Calculated properties

Cs5NiO2(O2)2 (space group P1) / r2SCAN+U (remark: the magnetic order is undecided) / net magnetic moment: 0.08 μB/atom
AgGe2P3 (space group Cmc21) / HSE06+D3 / computed band gap: 1.26 eV
CoZn3 (space group P63/mmc) / r2SCAN, quasi-harmonic to first order / mean linear thermal expansion at 300 K by r2SCAN: 17.8 10⁻⁶/K / mean linear thermal expansion from 300 to 1000 K by r2SCAN: 18.2 10⁻⁶/K / mean Grüneisen parameter at 300 K by r2SCAN: 1.94 / thermal pressure coefficient at 300 K by r2SCAN: 6.04 MPa/K
SrIn2As2 (space group P63/mmc), (10-11) surface / r2SCAN+rVV10 / surface energy: 0.86 J/m2
AgMn4O8 (space group Cm) / r²SCAN / shear modulus: 44 GPa / Young's modulus: 120 GPa
Ca4MgHgAs4 (space group P21) / r²SCAN / computed band gap: 1.27 eV
CoGeTe (space group Pbca), temperature: 600, doping: 21 / a constant relaxation time in r2SCAN with spin-orbit coupling / Seebeck coefficient with 10²¹ electrons per cm³ at 600 K from the bands alone: -76 μV/K / Seebeck coefficient with 10²¹ holes per cm³ at 600 K from the bands alone: 100 μV/K
Ti2GeO6 (space group Pnnm) / r²SCAN / net magnetic moment: 0.00 μB/atom
3R-tungsten(IV) sulfide (space group R3m) / Boltzmann equation in r2SCAN+D4 / share of the lattice thermal conductivity that is tunnelling between modes at 300 K by the Boltzmann equation in r2SCAN: 0.02 % / mean lattice thermal conductivity in r2SCAN with dispersion forces at 300 K: 132.0 W/(m K) / mean width of the phonons, as a share of their frequency, at 300 K by the Boltzmann equation in r2SCAN: 0.14 %; vs measured: WS2 (P63/mmc): thermal conductivity = 53 W/(m K) (bilayer)
Y2W3O12 (space group C2/c) / r²SCAN / shear modulus: 39 GPa / Young's modulus: 101 GPa
B2 lanthanum monophosphide / r²SCAN / volume: 24.3 Å³/atom; vs measured: LaP (Fm-3m): volume = 27.34 Å³/atom (diffraction)
Hf3ZrNb2Al2(010) surface (space group Pm) / r²SCAN / surface energy: 2.03 J/m2
BaPd5Sb4(001) surface (space group C2/m) / r²SCAN / surface energy: 0.43 J/m2
SiC (space group Pbam) / r²SCAN / formation energy: -0.24 eV/atom; vs measured: SiC (phase not stated): formation enthalpy = -65.3 kJ/mol, or -0.338 eV/atom (298 K)
AlB2-type lutetium diboride(0001) surface / r²SCAN / surface energy: 3.19 J/m2
Cs2ReN3 (space group Cc) / r²SCAN / electronic permittivity by r2SCAN: 4.35